DFT results

orthorhombic-I ZrO2 in Pbca / r2SCAN0 / calculated bandgap energy 6.59 eV; vs experimental value: ZrO2 (phase not stated): band gap = 5.8 eV
orthorhombic perovskite CoTbO<sub>3</sub> / hybrid DFT (HSE06) (remark: 4f levels left out) / calculated bandgap energy 3.12 eV
Sn<sub>7</sub>CrO<sub>16</sub> in C2, no. 5 / r2SCANh / calculated bandgap energy 1.98 eV
tetragonal TlSe / DFT (r2SCAN) / calculated bandgap energy 0.38 eV; vs experimental value: band gap = 0.74 eV (298 K)
Ti<sub>2</sub>MgCaO<sub>6</sub> in R3, no. 146 / hybrid DFT (HSE06) / calculated bandgap energy 5.26 eV
Cu<sub>2</sub>ThAs<sub>2</sub> in Pnma, no. 62 / hybrid DFT (HSE06) / calculated bandgap energy 0.00 eV
GaSc<sub>3</sub>O<sub>6</sub> in R-3, no. 148 / DD-RSH-CAM with spin-orbit coupling / calculated bandgap energy 7.85 eV
Bi4As2Se3 in P-3m1 / hybrid DFT (HSE06) (remark: without spin-orbit coupling) / calculated bandgap energy 0.62 eV
Ge<sub>4</sub>Se<sub>9</sub> in Pca2<sub>1</sub>, no. 29 / r2SCAN+rVV10 / calculated bandgap energy 1.68 eV
BPS<sub>4</sub> in I222, no. 23 / hybrid DFT (HSE06) / calculated bandgap energy 3.09 eV; vs experimental value: BPS4 (alloy, Ibam): band gap = 3.3 eV (UV-vis-NIR spectroscopy)
Mg32MoPt16Sn15 in P1 / DFT (r2SCAN) / calculated bandgap energy 0.00 eV
Na<sub>4</sub>SiO<sub>4</sub> in P-1, no. 2 / hybrid DFT (HSE06) / calculated bandgap energy 5.04 eV
AlZnAg<sub>2</sub>F<sub>7</sub> in Imma, no. 74 / hybrid DFT (HSE06) / calculated bandgap energy 3.84 eV
ZnHg<sub>2</sub>S<sub>3</sub> in Cmc2<sub>1</sub>, no. 36 / hybrid DFT (HSE06) / calculated bandgap energy 1.26 eV
Ca9Si5 in P63/m / hybrid DFT (HSE06) / calculated bandgap energy 0.61 eV
SnSc<sub>8</sub>Si<sub>7</sub>O<sub>28</sub> in Cm, no. 8 / r2SCAN0 / calculated bandgap energy 7.55 eV
Fe<sub>4</sub>Cs<sub>7</sub>F<sub>15</sub> in P2<sub>1</sub>/c, no. 14 / r2SCAN+U / calculated bandgap energy 2.99 eV
Zn<sub>2</sub>SiO<sub>4</sub> in Pbca, no. 61 / an optimally tuned hybrid with spin-orbit coupling / calculated bandgap energy 6.12 eV; vs experimental value: Zn2SiO4 (willemite, R-3): band gap = 5.4 eV
SnCu<sub>2</sub>SeS<sub>2</sub> in Cmc2<sub>1</sub>, no. 36 / hybrid DFT (HSE06) / calculated bandgap energy 0.81 eV
SrSc2Te4 in Pnma / hybrid DFT (HSE06) / calculated bandgap energy 1.08 eV
Ga<sub>2</sub>BaSe<sub>4</sub> in Cccm, no. 66 / hybrid DFT (HSE06) / calculated bandgap energy 2.81 eV
CdSiN<sub>2</sub> in Pna2<sub>1</sub>, no. 33 / r2SCANh / calculated bandgap energy 2.73 eV
calcite-type GaBO<sub>3</sub> / hybrid DFT (HSE06) / calculated bandgap energy 6.26 eV
K<sub>2</sub>TeO<sub>4</sub> in I4/mmm, no. 139 / hybrid DFT (HSE06) / calculated bandgap energy 3.02 eV
InBr in Cmcm, no. 63 / hybrid DFT (HSE06) / calculated bandgap energy 1.21 eV; vs experimental value: band gap = 2.13 eV (single crystal, 2 K, wavelength-modulated absorption)
Hf2Zr2N3 in C2/m / DFT (PBEsol) / calculated bandgap energy 0.00 eV
SnZn<sub>2</sub>SiAs<sub>4</sub> in I-4, no. 82 / hybrid DFT (HSE06) / calculated bandgap energy 1.35 eV
Cd<sub>15</sub>HgMg<sub>8</sub>Se<sub>16</sub>S<sub>8</sub> in P1, no. 1 / HSEsol / calculated bandgap energy 2.27 eV
Cu<sub>3</sub>TbTe<sub>3</sub> in R-3, no. 148 / hybrid DFT (HSE06) (remark: 4f levels left out) / calculated bandgap energy 1.19 eV
CdZn3S4 in P-43m / DD-r2SCANH with spin-orbit coupling / calculated bandgap energy 3.46 eV; vs experimental value: Cd0.25Zn0.75S (alloy, P63mc): band gap = 3.2 eV (film, optical absorption)
Cd<sub>15</sub>RaO<sub>16</sub> in Im-3m, no. 229 / hybrid DFT (HSE06) / calculated bandgap energy 0.65 eV
Ni<sub>31</sub>CoMo<sub>16</sub> in Fmm2, no. 42 / DFT (r2SCAN) / calculated bandgap energy 0.00 eV